In experiments on Ga (Cmce), the volume is 19.47 Å³/atom (diffraction). At the DFT (PBE) level, Ga-I shows a V/N of 20.7 Å^3/atom.